{"compound": "VCrC2", "space_group": "R-3m", "method": "r²SCAN", "atomic volume [Å^3/atom]": 8.9}
{"compound": "Be2 I5 Rb1", "space_group": "P31m", "method": "r²SCAN+rVV10", "atomic volume [Å^3/atom]": 35.3}
{"compound": "Hf2 In1 N3", "space_group": "P-3m1", "method": "r²SCAN", "atomic volume [Å^3/atom]": 14.1}
{"compound": "Cs2C12Te3", "space_group": "Pm", "method": "r²SCAN+rVV10", "atomic volume [Å^3/atom]": 21.3}
{"compound": "K2CdSnO4", "space_group": "I-4", "method": "r²SCAN", "atomic volume [Å^3/atom]": 18.0}
{"compound": "Hf12Si13", "space_group": "P2/m", "method": "r²SCAN", "atomic volume [Å^3/atom]": 17.1}
{"compound": "Ag1 Hf1 In1 S4", "space_group": "Imma", "method": "r²SCAN+rVV10", "atomic volume [Å^3/atom]": 22.2}
{"compound": "Pd8AlSi3", "space_group": "Pm-3m", "method": "r²SCAN", "atomic volume [Å^3/atom]": 15.4}
{"compound": "Hf3 N4 Rb1", "space_group": "R-3m", "method": "r²SCAN", "atomic volume [Å^3/atom]": 13.7}
{"compound": "Ge3Si", "space_group": "P-4m2", "method": "r²SCAN", "atomic volume [Å^3/atom]": 22.0}
{"compound": "Ca4 O1 P2", "space_group": "I4/mmm", "method": "r²SCAN", "atomic volume [Å^3/atom]": 21.6}
{"compound": "Cs1 Hf8 N16 Zr4", "space_group": "R-3m", "method": "GGA-PBEsol", "atomic volume [Å^3/atom]": 16.0}
{"compound": "Ag1 Cu7", "space_group": "Pmmm", "method": "r²SCAN", "atomic volume [Å^3/atom]": 12.2}
{"compound": "S9 Sc8 Se3 Tl1", "space_group": "P-3m1", "method": "r²SCAN", "atomic volume [Å^3/atom]": 24.8}
{"compound": "chalcopyrite BeCN2", "method": "r²SCAN", "atomic volume [Å^3/atom]": 6.1}
{"compound": "ScNiB4", "space_group": "Cmmm", "method": "r²SCAN", "atomic volume [Å^3/atom]": 8.7, "observed": "ScNiB4 (Pbam): volume = 8.84 Å³/atom (diffraction)"}